Simulation summary

formula	symmetry	system	theory	remark	result	experiment
GaAlInP3	P3m1, No. 156	ordered P3m1 structure with 33% unlike-atom pairs	r2SCAN	-	cell volume per atom 22.1 Å3/atom	-
Ti3C2	R3m, No. 160	-	GFN1-xTB (tight binding)	-	cell volume per atom 11.6 Å3/atom	-
Ge2Si	P3m1	-0.75% uniaxial strain along [11-20]	GFN1-xTB (tight binding)	-	cell volume per atom 23.4 Å3/atom	-
PbCrTe3	-	2D form	PBEsol	-	average nearest-neighbor distance 2.758 Å; vertical distance between the top and bottom atoms 3.444 Å; length of lattice vector a 6.991 Å; mean distance d_avg of the 4 nearest atoms from the Pb site 2.928 Å	-
HfTa2C3	C2/m, No. 12	-	r2SCAN	-	DOS within ~0.4 eV of EF 0.251 states/eV per atom; relative energy vs. P2/m ordering -9.287 meV atom⁻¹	-
KNiP3O9	R3, No. 146	+1.5% biaxial (11-20) strain at constant perpendicular cell length	PBE	-	magnetic moment per atom 0.14 μB/atom	-
Sr2HfZrO6	I4/m	on the lattice of Sr2HfTiO6	PBEsol	-	theoretical electronic band gap 4.08 eV	-
Cd5S2Se3	C2/m	+4.5% shear strain between [100] and [010]	MACE-MPA-0 (machine-learned potential)	-	ΔE vs. the undeformed cell 4.060 meV atom⁻¹; tangential stress 1.266 GPa	-
CdZn5S6	P3m1, No. 156	pressurized to 1.5 GPa	PBE+D3(BJ)	-	orientationally averaged effective hole mass (harmonic average) 0.608 m_e	-
In3GaSe4	I-42m, No. 121	-	PBEsol	-	formation energy -0.48 eV per atom	-
Nb2SeTe3	P3m1, No. 156	-	optB88-vdW	-	theoretical electronic band gap 0.00 eV	-
GeSiN2O	Cm, No. 8	+3% (001) biaxial strain	PBE	doubtful	ΔE vs. the undeformed cell 20.22 meV atom⁻¹	-
ScAl2	Fd-3m, No. 227	lattice fixed to that of ErAl2	MACE-MPA-0 (machine-learned potential)	-	modulus of rigidity (Hill average) 52.02 GPa; VRH Young's modulus 121.1 GPa; single-crystal elastic constant C11 129.4 GPa; single-crystal elastic constant C12 25.52 GPa; single-crystal elastic constant C44 52.05 GPa; ν_VRH 0.164	-
CoNiCu	I4mm, No. 107	+2% (100) biaxial strain	revPBE	-	theoretical electronic band gap 0.00 eV	-
Mo3ReS6Se2	P3m1, No. 156	under +4.5% shear between [1-100] and [11-20]	GFN1-xTB (tight binding)	-	theoretical electronic band gap 0.00 eV	-
CSi5N8	I-4	-	GFN1-xTB (tight binding)	-	CBM effective mass 1.00 m_e	-
HfTiS4	I-4m2	+1.5% biaxial strain in the (100) plane	HSEsol	-	theoretical direct band gap 0.980 eV	-
FeCoF2Cl2	Cmmm, No. 65	-	MACE-MPA-0 (machine-learned potential)	-	modulus of rigidity (Hill average) 29.55 GPa; VRH Young's modulus 77.05 GPa	-
Zn5S3SeTe	R3m	-2.4% biaxial strain in the (0001) plane	PBE	-	ΔE vs. the undeformed cell 10.91 meV atom⁻¹; average in-plane stress (σxx + σyy)/2 (tensile > 0) -3.191 GPa	-
Au3Cl2Br	Immm, No. 71	-	PBE	-	formation energy 0.14 eV per atom	-
Mg3ZnO4	Cmmm, No. 65	uniaxial [010] strain of -2.4%	PBE+D3(BJ)	-	CBM effective mass 0.30 m_e	-
InGaP2	P3m1, No. 156	-	PBE	-	theoretical electronic band gap 0.49 eV	InGaP2 (phase not stated): band gap = 1.8 eV
CoTiO3 (cobalt metatitanate)	R-3, No. 148	-	PBE	-	density 4.959 g/cm³; average nearest-neighbor distance 1.919 Å; length of lattice vector a 5.066 Å; c-axis length 13.99 Å; mean distance d_avg of the 6 nearest atoms from the Co site 2.098 Å	density = 4.986 g/cm³ (ilmenite type, 298 K, X-ray diffraction), a = 5.06, c = 13.892 Å (single crystal, 100 K, single-crystal X-ray diffraction)
Pb4C3Ge	P3m1, No. 156	-	rev-vdW-DF2	-	density 8.900 g/cm³; average nearest-neighbor distance 2.373 Å; length of lattice vector a 3.880 Å; c-axis length 13.42 Å; average Pb-site bond length (first coordination sphere) 2.343 Å	-
PtAu	P-6m2, No. 187	-	r2SCAN	-	density 19.81 g/cm³; average nearest-neighbor distance 2.803 Å; length of lattice vector a 2.803 Å; c-axis length 4.829 Å; minimum pair distance r_min around Au sites 2.803 Å	-
Ti3Pt3Ge2Si	I-4m2, No. 119	+4.5% (001) biaxial strain	GLLB-SC	-	theoretical direct band gap 1.087 eV	-
L10 AuCu	P4/mmm	+0.5% biaxial strain in the (001) plane	LDA	without LO-TO splitting	highest-frequency Γ mode without LO–TO splitting 210 cm-1	-
LaBiAl2O6	P42/mcm	-2% biaxial strain in the (001) plane	PBEsol	-	cell volume per atom 10.5 Å3/atom	-
HfSSe	P2/m, No. 10	-	r2SCAN+rVV10	doubtful: it includes the strain energy of another functional's geometry	formation energy -1.72 eV per atom	-
InGa2Sb2As	P3m1, No. 156	-0.5% (11-20) biaxial strain	PBE	-	DOS within ~0.2 eV of EF 0.067 states/eV per atom	-
NbN (niobium mononitride)	Fm-3m, No. 225	-	revPBE	doubtful: it includes the strain energy of another functional's geometry	E − E(WC-type) 180.9 meV atom⁻¹	-
PtNiTe2	P-3m1	+1.5% uniaxial strain along [1-100]	PBE	-	length of lattice vector a 4.200 Å; c-axis length 5.410 Å; density 10.36 g/cm³; average nearest-neighbor distance 2.699 Å; minimum first-shell distance around Te 2.697 Å; longest Te–X distance (X = first-shell neighbor) 2.813 Å	-